Calculated properties

With DFT-PBE, we obtain for CrVP2 (No. 164) (using the CrVAs2 cell parameters) a magnetic moment of 0.89 μB/atom.

Calculations on ZrSn<sub>4</sub>S<sub>10</sub> (P-3m1) with PBE+D3(BJ) yield a calculated band gap of 0.92 eV.

Calculations on wurtzite BP (P6<sub>3</sub>mc) with MACE-MPA-0 (machine-learned potential) yield a volume of 11.8 Å³/atom. In the lab, BP (F-43m) shows a volume of 11.77 Å³/atom (diffraction).

Calculations on ScIn<sub>2</sub>GaO<sub>6</sub> (R3) with DFT-PBEsol (remark: doubtful: it includes the strain energy of another functional's geometry) yield a formation energy of -2.20 eV/atom.